{"compound": "ordered CdSe0.5Te0.5", "space_group": "P4/mmm", "system": "under 1.5 GPa pressure", "method": "PET-OMat-S (machine-learned potential)", "average volume per atom [A^3/atom]": 25.7}
{"compound": "B20 RuGe", "method": "PBEsol", "average volume per atom [A^3/atom]": 14.4}
{"compound": "VCuLi6F12", "space_group": "R-3", "method": "PBE+U", "average volume per atom [A^3/atom]": 11.0}
{"compound": "Sn3Mo2S10", "space_group": "C2/m", "system": "uniaxial strain ∥ [010]: +1.2%", "method": "rev-vdW-DF2", "average volume per atom [A^3/atom]": 21.2}
{"compound": "TiSnBa2O6", "space_group": "Fm-3m", "method": "SevenNet-0 (machine-learned potential)", "average volume per atom [A^3/atom]": 13.9}
{"compound": "stannite copper manganese tin sulfide", "method": "LDA", "average volume per atom [A^3/atom]": 19.0}
{"compound": "rhenium trioxide (ReO3)", "space_group": "P6_322", "method": "r2SCAN", "average volume per atom [A^3/atom]": 11.3, "experiment": "ReO3 (Pm-3m): volume 13.02 Å³/atom (diffraction)"}
{"compound": "Cu3TaAs2I2", "space_group": "Cmm2", "system": "at 6 GPa", "method": "PBE", "average volume per atom [A^3/atom]": 22.2}